Formula	Symmetry	System	Method	Result	expt.
NiB	Cmcm	P = 3 GPa	DFT (PBEsol)	maximum first-shell bond length around nickel 2.142 Å; (V − V_0)/V_0 -1.033 %	-
ordered Sc0.5Al0.5N	R3m	-1.6% strain applied along the [1-100] axis	DFT (PBEsol)	polycrystalline P-wave velocity 8.431 km s⁻¹; S-wave velocity of the polycrystalline material 3.959 km s⁻¹; Debye temperature from elastic constants 575.6 K	-
CaSiO3	R-3c	-	SevenNet-l3i5 (machine-learned potential)	mean atomic volume 14 Å³/atom	CaSiO3 (P-1): volume 13.23 Å³/atom (diffraction)
TaHfCN	P4/mmm	-	SCAN	calculated bandgap energy 0.0 eV	-
Ta	Im-3m	+1% (001) biaxial strain, out-of-plane dimension fixed	DFT (PBEsol)	in-plane ρλ product 4.256 10⁻¹⁶ Ω m²; ρλ figure of merit for c-axis transport 4.162 10⁻¹⁶ Ω m²; strain energy 5.142 meV atom⁻¹; average in-plane stress (tensile positive) 4.330 GPa	-
B1 TaC	-	P = 8 GPa	DFT (PBEsol)	unit cell dimension a 4.406 Å; density 14.98 g/cc; mean nearest-neighbour distance 2.203 Å; minimum first-shell distance around Ta 2.203 Å; maximum first-shell bond length around tantalum 2.203 Å; (V − V_0)/V_0 -2.189 %	TaC (B1 (NaCl type), Fm-3m) at ambient pressure: a = 4.453 Å; TaC (cubic, Fm-3m) at ambient pressure: density 14.5 g/cm³ (293 K)
zinc-blende ZnSe	F-43m	under biaxial strain of -1% in the (111) plane	HSEsol	calculated E_g (direct) 2.400 eV	unstrained ZnSe (cubic, F-43m): band gap 2.6 eV
GaSrSiH	P3m1	-	DFT (PBEsol)	density 4.280 g/cc; mean nearest-neighbour distance 2.097 Å; unit cell dimension a 4.151 Å; c 4.848 Å; mean distance between the strontium site and the 3 closest atoms 2.434 Å	a = 4.188, c = 5.003 Å (diffraction)
MoTiC	I-4m2	-	DFT (PBEsol)	ΔH_f -0.5 eV atom⁻¹	-
cubic BN	-	-4.5% (001) biaxial strain, out-of-plane dimension fixed	SevenNet-0+D3(BJ) (machine-learned potential)	min. optical phonon freq. at Γ (imag. as negative) 892.1 cm⁻¹	-
LaTe	Fm-3m	at the lattice parameters of InTe	DFT (PBEsol)	mean nearest-neighbour distance 3.081 Å; mean distance between the lanthanum site and the 6 closest atoms 3.081 Å	-
O3-RhNaO2	R-3m	-	DFT (PBEsol)	bulk modulus B_0 129 GPa	-
calcite-type ScBO3	-	-	PET-OMAD-S (machine-learned potential)	C44 72.39 GPa; Voigt-Reuss-Hill Poisson ratio ν_VRH 0.299; polycrystalline P-wave velocity 8.818 km s⁻¹; S-wave velocity of the polycrystalline material 4.719 km s⁻¹; Debye temperature from elastic constants 729.7 K	-
ZnO	F-43m	under biaxial strain of -2% in the (001) plane	DFT (PBEsol)	harmonic average of the effective mass of holes over crystal directions 0.334 m0; polycrystalline shear modulus in the Voigt-Reuss-Hill approximation 36.94 GPa; Young's modulus (Voigt–Reuss–Hill average) 102.5 GPa; strain energy 3.469 meV atom⁻¹; average in-plane stress (tensile positive) -2.025 GPa	unstrained ZnO (hexagonal, P63mc): Young's modulus 122 GPa (293 K, polycrystal average from single-crystal data); unstrained ZnO (wurtzite, P63mc): hole mass 0.59 m_e; unstrained ZnO (zincite, P63mc): shear modulus 44.2 GPa (polycrystal, 298 K, 99% dense, ultrasonic interferometry)
Ta3HfC4	Pm-3m	-	PET-OMAD-S (machine-learned potential)	polycrystalline shear modulus in the Voigt-Reuss-Hill approximation 161.2 GPa; Young's modulus (Voigt–Reuss–Hill average) 407.9 GPa; highest phonon frequency at q = 0 for the cell used in the calculation 658.3 cm⁻¹; TaC–HfC mixing energy (Fm-3m endmembers as reference) -23.20 meV atom⁻¹; Voigt-Reuss-Hill Poisson ratio ν_VRH 0.265; polycrystalline P-wave velocity 5.949 km s⁻¹	-
antifluorite Mg2Ge	-	-	DFT (PBEsol)	mean atomic volume 21 Å³/atom	-